{"compound": "Cd3S2Te4Zn3", "space_group": "#8", "system": "+1.5% isotropic strain within the (001) plane", "method": "r2SCAN+D3(BJ)-ATM", "computed smallest direct gap [eV]": 0.626}
{"compound": "CaPbTe2", "space_group": "#166", "method": "GLLB-SC", "computed smallest direct gap [eV]": 2.598}
{"compound": "ClO2SbSr", "space_group": "#63", "method": "GAM", "mean electron effective mass [electron masses]": 0.79}
{"compound": "P2Sb2TaTi3", "space_group": "#156", "method": "r2SCAN+SOC", "volume [Å³ per atom]": 18.1}
{"compound": "Ga2Se4Zn", "space_group": "#111", "method": "PET-OMat-S (machine-learned potential)", "formation energy [eV per atom]": -0.64}
{"compound": "AgLi3Lu3Zn2", "space_group": "#189", "method": "PBEsol", "bulk modulus [GPa]": 51}
{"compound": "Sn2ZrF8", "space_group": "C2/m", "system": "+2.4% biaxial strain in the (001) plane, other dimensions held", "method": "rVV10", "lowest optical phonon at the zone centre (negative if imaginary) [cm⁻¹]": 58.45}
{"compound": "wurtzite BN", "system": "+1.2% uniaxial deformation along [1-100]", "method": "B3LYP", "computed band gap [eV]": 7.35, "expt.": "unstrained BN (hexagonal, P63/mmc): band gap = 5.9 eV (direct)"}
{"compound": "ordered Cd0.4Zn0.6O", "space_group": "#160", "method": "r2SCAN", "formation energy [eV per atom]": -1.40}
{"compound": "RhPt", "space_group": "P4/mmm", "method": "r2SCAN", "density [g/cm³]": 17.07, "mean distance to the nearest neighbour [Å]": 2.736, "lattice constant a [Å]": 2.739, "lattice constant c [Å]": 3.865, "mean distance from the Rh site to its 12 nearest neighbours [Å]": 2.737}
{"compound": "GeSbTe3", "space_group": "R3m", "method": "r2SCAN+rVV10", "remark": "without LO-TO splitting", "highest zone-center phonon frequency [cm⁻¹]": 193}
{"compound": "Ag7Pd", "space_group": "#225", "method": "r2SCAN", "remark": "without LO-TO splitting", "highest zone-center phonon frequency [cm⁻¹]": 176}
{"compound": "8H-CSi", "method": "HSE12s", "computed band gap [eV]": 2.67, "expt.": "band gap = 2.86 eV (8H, indirect, exciton gap)"}
{"compound": "AuBr3Cs2Rb2", "space_group": "#65", "method": "PBEsol", "hole mass (harmonic mean over directions) [m_e]": 1.700, "shear modulus (Hill average) [GPa]": 5.85, "Young's modulus (Hill average) [GPa]": 15.15, "highest zone-centre vibration of the computed cell [cm⁻¹]": 88.41, "energy of mixing from Cs4AuBr3 and Rb4AuBr3 in the Cmmm structure [meV/atom]": 6.288, "Poisson's ratio (Hill average)": 0.296}
{"compound": "Si2V", "space_group": "#225", "method": "HSE06", "computed band gap [eV]": 0.00, "expt.": "Si2V (P6222): band gap = 0 eV (a metal, no gap)"}
{"compound": "Al2C", "space_group": "#194", "method": "LDA", "density of states within about 0.2 eV of the Fermi level [states/eV per atom]": 0.057}
{"compound": "BaMgSr", "space_group": "#216", "method": "HISS", "lowest optical phonon at the zone centre (negative if imaginary) [cm⁻¹]": 82.64}
{"compound": "HgPtTi", "space_group": "#129", "method": "PBEsol", "remark": "without LO-TO splitting", "highest zone-center phonon frequency [cm⁻¹]": 263}
{"compound": "HgK2Te2", "space_group": "#139", "method": "GW (G0W0@PBEsol)", "computed band gap [eV]": 2.82}
{"compound": "1T-NbSe2", "system": "pressure: 8 GPa", "method": "r2SCAN+D3(BJ)", "remark": "without LO-TO splitting", "highest zone-center phonon frequency [cm⁻¹]": 333}
{"compound": "BaIKSe", "space_group": "#123", "method": "LDA", "volume [Å³ per atom]": 36.4}
{"compound": "Ga3K3S3SeTe2", "space_group": "#157", "method": "HSE06+D3(BJ)", "computed band gap [eV]": 0.00}
{"compound": "PSe4Y", "space_group": "#2", "method": "MACE-MPA-0+D3(BJ) (machine-learned potential)", "lowest optical phonon at the zone centre (negative if imaginary) [cm⁻¹]": 43.84}
{"compound": "Ca2Hf3O8", "space_group": "#12", "method": "MACE-MPA-0 (machine-learned potential)", "formation energy [eV per atom]": -3.57}
{"compound": "InMgPdRu", "space_group": "#216", "system": "(111) biaxial strain, ε∥ = -2.4%, ε⊥ = 0", "method": "r2SCAN", "lowest optical phonon at the zone centre (negative if imaginary) [cm⁻¹]": 169.9}
{"compound": "hexagonal TeZn", "space_group": "#186", "system": "-1.5% uniaxial deformation along [11-20]", "method": "r2SCAN", "mean transverse strain [%]": 0.399}
{"compound": "LaHg3Si", "space_group": "Fmm2", "method": "PBEsol", "volume [Å³ per atom]": 22.8}
{"compound": "Mo8W", "space_group": "#139", "system": "(100) biaxial strain, ε∥ = +3.6%, ε⊥ = 0", "method": "BEEF-vdW", "density of states within about 0.2 eV of the Fermi level [states/eV per atom]": 0.655}
{"compound": "O5Ta2", "space_group": "#12", "system": "pressure: 9 GPa", "method": "HSE06", "computed smallest direct gap [eV]": 3.658, "expt.": "O5Ta2 (Amm2) at ambient pressure: band gap = 4.0 eV (powder, diffuse reflectance)"}
{"compound": "InCu", "space_group": "P63/mmc", "system": "at 20 GPa", "method": "PBEsol", "volume [Å³ per atom]": 15.6}
{"compound": "Ni2Sc3Zn", "space_group": "#123", "method": "r2SCAN", "lowest optical phonon at the zone centre (negative if imaginary) [cm⁻¹]": 93.56}
{"compound": "YCu2Si", "space_group": "P63/mmc", "method": "HSE06", "lowest optical phonon at the zone centre (negative if imaginary) [cm⁻¹]": 101.1}